DFT results

r2SCAN meta-GGA predicts that MnMg2N3 (space group P-1) (-3% axial strain along [001] at fixed cross-section) has a largest spin moment on one atom of 1.350 μB. DFT (PBEsol) gives NaCd2InSe4 (space group I-42m) (on the lattice of AgCd2InSe4) an elastic constant C33 of 59.29 GPa, an elastic constant C44 of 9.75 GPa, a Poisson's ratio (Hill average) of 0.431, a longitudinal speed of sound in a polycrystal of 3.479 km/s, a transverse speed of sound in a polycrystal of 1.208 km/s and an elastic Debye temperature of 135.0 K. DFT (PBEsol) gives Ge3Si2C (space group P3m1) (+3% uniaxial strain along [0001]) a volume of 18 Å³ per atom. r2SCAN meta-GGA gives ZrNb2Mn (space group P4/mmm) a volume of 17 Å³ per atom. SevenNet-0 (machine-learned potential) predicts that ScAgSe2 (space group P4_2/m) (remark: without LO-TO splitting) has a top optical phonon of 289 cm⁻¹. r²SCANh predicts that ordered In0.5Ga0.5P0.25Sb0.75 (space group P3m1) (ε_biax = -1.6% in the (0001) plane) (remark: doubtful) has a calculated band gap of 0.2 eV. When VPt3 (Pm-3m) is measured, the saturation moment per atom is 0.025 μB (4.2 K, high-field magnetization to 150 kOe). r²SCAN+SOC gives VPt3 (space group P63/mmc) a net moment of 0.3 μB per atom. PET-OMat-S (machine-learned potential) predicts that MnPd2Co2 (space group I4mm) has an energy of formation of 0.0 eV per atom. HSE06+BSE gives SrHF (space group P4/nmm) a binding energy of the lowest direct exciton of 0.986 eV and a refractive index at 589 nm with excitons of 1.800. DFT (PBEsol) predicts that Sn2Al4IrCe (space group P4/mmm) has an energy of formation of -0.5 eV per atom. PET-OMat-S (machine-learned potential) gives Pd3BaO4 (space group Cmmm) a volume of 17 Å³ per atom. PET-OMat-S (machine-learned potential) predicts that AlCu4Ni2 (space group R3m) (ε_biax = -1.6% in the (0001) plane) has an energy relative to the unstrained cell of 5.490 meV/atom and a mean in-plane stress, positive in tension of -4.825 GPa.